Computed values

## Hg [R-3m], no spin
r2SCAN meta-GGA results
atomic volume: 27.0 Å³/atom
experiment: Hg (R-3m): volume = 23.35 Å³/atom (diffraction)

## (001) CuPt$_2$Zr surface [Pmmn]
r2SCAN meta-GGA results
surface formation energy: 1.52 J/m^2

## (100) Bi$_2$SnRh$_3$ surface [Cmcm]
r2SCAN meta-GGA results
surface formation energy: 0.99 J/m^2

## HgZn2Se2S [Cmc21]
HSE06 hybrid DFT results
calculated minimum direct band gap: 1.72 eV

## BaCo$_3$P$_4$O$_{14}$ [P2$_1$/c]
r2SCAN+U results
atomic volume: 12.1 Å³/atom
experiment: volume = 11.99 Å³/atom (293 K, diffraction)

## wolframite-type MoZnO$_4$, nickel substitutional on zinc
the study of a defect in HSE06 (with r2SCAN's lattice and size correction) results
E$_C$ − E$_D$ (HSE06): 3.07 eV
HSE06 defect acceptor level above the VBM: 3.49 eV
distance of the deepest charge transition level from the closer band edge, calculated with HSE06: 0.65 eV

## Ca3AlO [Pm-3m], (110) surface
r2SCAN meta-GGA results
surface formation energy: 0.87 J/m^2

## (20-21) MoNa$_3$Cl$_6$ surface [P-31c]
r2SCAN+U+rVV10 results
surface formation energy: 0.30 J/m^2

## BeNa$_2$SiO$_4$ [Pca2$_1$]
r2SCAN meta-GGA results
rigidity modulus: 62 GPa
Young's modulus E: 154 GPa

## (311) ZrCs$_2$O$_3$ surface [Cmcm]
r2SCAN+rVV10 results
surface formation energy: 0.57 J/m^2

## Al$_6$Sr$_5$ [P-6m2]
r2SCAN meta-GGA results
mass density: 3.13 g/cm³
ΔE vs. competing phases: 21 meV atom⁻¹
atomisation energy per atom: 3.03 eV/atom
density of states at the Fermi level: 0.59 per eV per atom

## (105) Rh$_2$CaGe$_2$ surface [I4/mmm]
DFT-LDA results
electron work function: 3.80 eV